DFT results

Formula & Space group & Method & Remark & Result & experimental value \\
\hline
MgRhF$_6$ & C2/m & r2SCAN+rVV10 & - & mean combined spin moment of each Rh atom and the polarization it induces 1 μ_B & - \\
Li2MgPd2In2 & R-3m & r²SCAN & - & NN Li–Li separation 2.71 Å; nearest-neighbour Li–Pd distance 2.74 Å; nearest-neighbour Pd–In distance 2.75 Å; nearest-neighbour Mg–Pd distance 2.79 Å & - \\
Ni$_5$Au & Cmmm & r²SCAN & - & ΔE$_f$ 0.08 eV atom⁻¹ & - \\
B1 LaTe & - & r2SCAN+rVV10 & - & modulus of rigidity 24.0 GPa; Young's modulus of elasticity 63.7 GPa; Poisson ratio 0.33; D$_{calc}$ 6.56 g/cm³; bulk modulus 61.0 GPa; elastic anisotropy index Aᵁ 6.9 & density = 6.68 g/cm³ (cubic, theoretical density), bulk modulus = 60.6 GPa \\
BaB$_5$O$_7$F$_3$ & Cmc2$_1$ & r²SCAN & - & barium electric field gradient (V$_{zz}$) 8.26 ×10²¹ V/m²; asymmetry parameter of the electric field gradient at Ba 0.14; abs(C$_Q$) for Ba 47.2 MHz; position of the highest-frequency peak in the barium NQR spectrum 23.7 MHz & - \\
K$_3$TmSb$_2$O$_6$ & P-3m1 & HSE & 4f levels left out & computed E$_g$^dir 4.27 eV; computed SOC-corrected band gap 3.76 eV; computed minimum vertical band gap in the presence of SOC 4.19 eV & - \\
Y$_2$SnS$_4$ & Fd-3m & r2SCAN+rVV10 & - & energy above hull (E$_{hull}$) 93 meV per atom; E$_{coh}$ per atom 5.28 eV atom⁻¹; D$_{calc}$ 3.71 g/cm³; SOC-corrected formation energy -1.786 eV atom⁻¹ & - \\
Ir$_2$TaAl & P4/mmm & r²SCAN & - & computed energy gap 0.00 eV & - \\
La$_2$CuPdO$_6$ & R-3 & HSE & - & largest sphere-integrated Cu moment magnitude 0.77 μ_B & - \\
CsPdNpSe$_3$ & Cmcm & r2SCAN+rVV10 & - & Pd-4d N(E$_F$) per eV per Pd atom 0.69; Np-6d N(E$_F$) per eV per Np atom 0.15; Np-5f N(E$_F$) per eV per Np atom 0.74; Se-4p N(E$_F$) per eV per Se atom 0.31 & - \\
Fe$_3$VSe$_4$ & P-4 & r²SCAN & - & cell volume per atom 21.9 Å^3/atom & - \\
Cu2Au2Zn3 & R-3m & r²SCAN & - & nearest-neighbour Cu–Zn distance 2.51 Å; nearest-neighbour Au–Zn distance 2.58 Å & - \\
TiTaSb & I4/mmm & r²SCAN & - & DOS(E$_F$) (with SOC) 0.56 per eV per atom & - \\
Ba$_3$VO$_6$ & Cmc2$_1$ & r²SCAN & - & hole effective mass along the c axis 1.5 m_e & - \\
Tl$_3$Sr$_2$BiO$_8$ & R3m & r²SCAN & - & cell volume per atom 17.1 Å^3/atom & - \\
Ba$_2$Au$_3$Ga & Pmm2 & r²SCAN & - & interband imaginary permittivity ε″ at 3 eV 5.0; interband imaginary permittivity ε″ at 5 eV 6.5 & - \\